Computed values

ferroelectric NaNO2 by r2SCAN => volume 13 Å³ per atom; vs lab value: volume = 13.92 Å³/atom (diffraction)
InGaAl2Sb4 [Cm] by PET-MAD-S 1.6 (machine-learned potential) => volume 31 Å³ per atom